Crystal & Space group & lab value & Method & Volume per atom [Å3/atom] \\
\hline
KTiCd$_{5}$ & P3m1 & - & r2SCAN & 24.3 \\
MnPt$_{2}$ & P4/mmm & - & r2SCAN & 14.8 \\
LaSbO3 & Pnma & - & HSE06 & 15.6 \\
ZrAsP & Pnma & - & r2SCAN+rVV10 & 18.0 \\
Zr$_{3}$CO$_{4}$ & P$\bar{3}$m1 & - & r2SCAN+rVV10 & 11.5 \\
Li$_{3}$Mo$_{4}$O$_{5}$N$_{3}$ & P6$_{3}$mc & - & r2SCANh & 9.7 \\
Zn$_{2}$GeN$_{2}$ & C2/m & - & r2SCAN & 12.2 \\
Ba3YWAs5 & P-1 & - & HSE06 & 31.2 \\
Au$_{2}$Sn$_{2}$O$_{3}$ & P4/nmm & - & r2SCAN+rVV10 & 14.0 \\
Sr$_{2}$SnWO$_{6}$ & P$\bar{3}$ & - & r2SCAN & 15.4 \\
Zr3Ge & P42/n & - & r2SCAN & 21.1 \\
Fe$_{11}$Ni$_{9}$Si$_{12}$ & Amm2 & - & r2SCAN & 11.2 \\
Magnéli phase V$_{6}$O$_{11}$ & - & volume 10.00 Å³/atom (diffraction) & r2SCAN+U & 10.1 \\
TiMn$_{2}$SiC$_{2}$ & P6$_{3}$/mmc & - & r2SCAN & 10.5 \\
Ca$_{2}$ThTe$_{4}$ & Cmmm & - & r2SCAN+rVV10 & 36.4 \\
CsAgF3 & I4/mcm & volume 17.94 Å³/atom (diffraction) & r2SCAN & 17.9 \\